Calculated properties

Calculations on Na2MgAlF7 (Imma) with the RPA on the volume (on PBEsol's orbitals) yield a V$_0$ (RPA) of 11.79 Å³/atom. As measured, it has a volume of 11.64 Å³/atom (diffraction).

With the RPA on the volume (on PBEsol's orbitals), we obtain for Fr2ZrAs2 (Ibam) a V$_0$ (RPA) of 41.23 Å³/atom.

With the RPA on the volume (on PBEsol's orbitals), we obtain for CsIF (I4/mmm) a V$_0$ (RPA) of 33.47 Å³/atom.

Calculations on Mg$_2$HgF$_6$ (P$\bar{3}$1m) with the RPA on the volume (on PBEsol's orbitals) yield a V$_0$ (RPA) of 12.66 Å³/atom.

Calculations on rhombohedral LaGaO$_3$ with the RPA on the volume (on PBEsol's orbitals) yield a V$_0$ (RPA) of 11.83 Å³/atom. When it is measured, the volume is 11.91 Å³/atom (diffraction).

With the RPA on the volume (on PBEsol's orbitals), we obtain for SrBr2 (P21/c) a V$_0$ (RPA) of 33.40 Å³/atom. In the lab, SrBr2 (P4/n) shows a volume of 32.22 Å³/atom (diffraction).

With the RPA on the volume (on PBEsol's orbitals), we obtain for ScZrTi$_2$N$_5$ (Cm) a V$_0$ (RPA) of 12.39 Å³/atom.

With the RPA on the volume (on PBEsol's orbitals), we obtain for Rb$_2$SiAs$_2$ (Ibam) a V$_0$ (RPA) of 31.97 Å³/atom.

Calculations on Li$_2$SO$_4$·H$_2$O (P2$_1$) with the RPA on the volume (on PBEsol's orbitals) yield a V$_0$ (RPA) of 10.25 Å³/atom. Experiment gives Li2SO4·H2O (P21) a volume of 10.33 Å³/atom (diffraction).

With the RPA on the volume (on PBEsol's orbitals), we obtain for Na$_2$Pb$_2$Ge$_2$O$_7$ (P$\bar{3}$) a V$_0$ (RPA) of 15.31 Å³/atom.

Calculations on monoclinic Cu2SiS3 (Cc) with the RPA on the volume (on PBEsol's orbitals) yield a V$_0$ (RPA) of 17.55 Å³/atom.

Calculations on Na$_2$ZnSiO$_4$ (Pc) with the RPA on the volume (on PBEsol's orbitals) yield a V$_0$ (RPA) of 12.63 Å³/atom. Measurements on Na2ZnSiO4 (Pc) find a volume of 12.51 Å³/atom (diffraction).

With the RPA on the volume (on PBEsol's orbitals), we obtain for Na$_4$SiO$_4$ (P$\bar{1}$) a V$_0$ (RPA) of 12.78 Å³/atom. When it is measured, the volume is 12.71 Å³/atom (diffraction).

Calculations on α-PbF$_2$ with the RPA on the volume (on PBEsol's orbitals) yield a V$_0$ (RPA) of 15.91 Å³/atom. When it is measured, the volume is 16.01 Å³/atom (diffraction).

Calculations on LiLaTe$_2$ (R$\bar{3}$m) with the RPA on the volume (on PBEsol's orbitals) yield a V$_0$ (RPA) of 30.92 Å³/atom.

With the RPA on the volume (on PBEsol's orbitals), we obtain for CsRbSe$_2$ (Imm2) a V$_0$ (RPA) of 44.66 Å³/atom.